Computed values

r2SCAN meta-GGA run on rhombohedral Lu₆UO₁₂ finished: density = 9.69 g/cm³, energy relative to competing phases = -15 meV per atom, cohesive energy E_c = 7.25 eV atom⁻¹
HSE06 hybrid DFT run on Pb₂WO₅ (C2/m) finished: calculated band gap E_g = 4.2 eV; vs observed: optical gap 3.9 eV (at an unstated temperature, by ultraviolet and visible reflectance, on a powder)